Simulation summary

Task: estimate the revPBE+D3 result for ottemannite Sn2S3 in Pnma.
Answer: ΔE_f -0.51 eV per atom
Experimentally, it has a formation enthalpy of -263.59 kJ/mol (298 K).

Task: estimate the DFT-LDA result for Eu3S4 in I-43d.
Answer: total magnetic moment per atom 2.71 μB/atom

Q: What does HSE06+D3 give for delta-MoN in P63mc?
A: The atomic volume is 9.6 A^3/atom.
Measurements on it find a volume of 10.01 Å³/atom (diffraction).

Task: estimate the r²SCAN0 result for cadmoselite (CdSe) (remark: the highest of several in any direction).
Answer: zone-center LO phonon frequency 211 cm⁻¹
Measurements on CdSe (P63mc) find a zone-centre LO phonon of 26.1 meV (bulk).

Q: What does mTASK give for Sr2ZnSn2OS6 in P-421m (on the r2SCAN structure)?
A: The calculated smallest valence-to-conduction band separation at the same k-point is 3.45 eV.
In experiments on it, the band gap is 3.52 eV (tetragonal).

Task: estimate the PET-MAD, Reuss's bound at 300 K, on a structure that the potential relaxed and DFT didn't result for bixbyite Y2O3.
Answer: compression modulus 138 GPa
When Y2O3 (Ia-3) is measured, the bulk modulus is 146 GPa (powder, equation of state).

Task: estimate the revTPSS result for Nb2K3AsSe11 in Cc.
Answer: lattice parameter a 14.995 Å, b lattice parameter 13.202 Å, unit-cell edge length c 9.961 Å and lattice angle β 99.15 degrees

Q: What does RPBE give for CsCl-type FeTi?
A: The lattice parameter a is 2.978 Å.
Experiment gives FeTi (Pm-3m) a = 2.976 Å.

Task: estimate the DD-RSH-CAM with spin-orbit coupling result for YAH (AlYO3) (r²SCAN-relaxed geometry).
Answer: calculated smallest valence-to-conduction band separation at the same k-point 7.25 eV

Task: estimate the HSEsol result for matlockite-type PbBrF.
Answer: lattice parameter a 4.136 Å and unit-cell edge length c 7.569 Å
As measured, it has a = 4.18, c = 7.59 Å (PbFCl type).

Task: estimate the OFR2 result for A15 SnV3.
Answer: lattice parameter a 4.919 Å
Experiment gives SnV3 (Pm-3n) a = 4.96 Å (beta-W type, polycrystal, X-ray diffraction).

Task: estimate the revPBE result for Ta2Rb3AsS11 in Cc (remark: it relaxed far from the starting structure).
Answer: atomic volume 33.1 A^3/atom
When it is measured, the volume is 25.67 Å³/atom (100 K, diffraction).

Q: What does QSGW with the vertex give for rocksalt RbI (lattice parameters and atomic positions from r2SCAN+rVV10)?
A: The calculated smallest valence-to-conduction band separation at the same k-point is 6.61 eV.
In the lab, it shows a band gap of 6.1 eV (rocksalt).

Task: estimate the HSE06 hybrid DFT result for buetschliite (K2CaC2O6).
Answer: lattice parameter a 5.382 Å and unit-cell edge length c 18.462 Å
As measured, it has a = 5.38, c = 18.12 Å (diffraction).

Task: estimate the PBE0 result for CaF2 in Fm-3m.
Answer: compression modulus 84 GPa
As measured, it has a bulk modulus of 86.3 GPa (isothermal).

Q: What does HSE06 hybrid DFT give for tetragonal Pb2CsBr5?
A: The calculated smallest valence-to-conduction band separation at the same k-point is 4.20 eV.

Q: What does r²SCAN+D3 give for TiCoSn in F-43m?
A: The ΔE_f is -0.30 eV per atom.

Task: estimate the HSEsol result for YbB6 in Pm-3m.
Answer: atomic volume 9.9 A^3/atom

Task: estimate the r²SCAN+D3 result for IrNb3 in Pm-3n.
Answer: ΔE_f -0.48 eV per atom

Q: What does r²SCAN+rVV10 give for NiO in Fm-3m?
A: The atomic volume is 8.9 A^3/atom.
In the lab, NiO (Fm-3m) shows a volume of 9.12 Å³/atom (diffraction).

Q: What does r2SCAN meta-GGA give for MgO?
A: The c33 is 312 GPa, the c44 is 157 GPa and the c66 is 157 GPa.
As measured, it has a C44 of 156.13 GPa (single crystal, 298 K).

Q: What does r²SCAN+U give for MnSiO3 in P21/c?
A: The atomic volume is 11.5 A^3/atom.
In the lab, MnSiO3 (P21/c) shows a volume of 11.39 Å³/atom (diffraction).

Task: estimate the DFT (PBE) result for zincblende GaN in F-43m.
Answer: Γ-point TO mode frequency 517 cm⁻¹
Experiment gives it a zone-centre TO phonon of 555 cm⁻¹ (zincblende, 298 K, Raman).

Q: What does DFT (PBEsol) give for delta-Y2S3?
A: The calculated smallest valence-to-conduction band separation at the same k-point is 1.33 eV.
In the lab, it shows a band gap of 2.58 eV (monoclinic).